Computed values

* huanzalaite (MgWO4), ε_biax = -1% in the (001) plane: DFT (PBEsol) volume 10.8 Å³/atom; vs expt.: unstrained MgWO4 (P2/c): volume 10.98 Å³/atom (diffraction)
* MgHg4SeTe4 (space group R3m): PET-OMAD-S (machine-learned potential) volume 33.1 Å³/atom